Computed values

When the (111) facet of fluorite-type PtSn2 (3.8 Å thick) is calculated with LDA, the electron work function is 4.28 eV.

When the (010) facet of HfPtSi (Pnma) (7.7 Å thick) is calculated with PBE, the electron work function is 4.58 eV.

When the (100) facet of Au5CuSn6 (C2/m) (13.2 Å thick) is calculated with PBEsol, the electron work function is 4.66 eV.

When a (11-20) film of CoPdNi (about 8 Å thick) is calculated with r2SCAN, the electron work function is 4.42 eV.

When the (110) surface of Ni2AuSn (Fm-3m) (8.6 Å film) is calculated with PBEsol, the electron work function is 4.86 eV.

We ran PBEsol on the (100) facet of AuCuAl4 (I422) (9.2 Å thick) and found that its electron work function is 4.21 eV.

We ran PBE on the (10-10) facet of FeSe (P63mc) (6.8 Å thick) (remark: not the ground state) and found that its electron work function is 4.62 eV. In the lab, FeSe (P4/nmm) shows a work function of 5.05 eV (on the (001) face, by laser photoemission, on a cleaved crystal).

When the (010) facet of ordered MoGe0.5Si1.5 (Amm2) (6.8 Å thick) is calculated with PBEsol, the electron work function is 4.27 eV.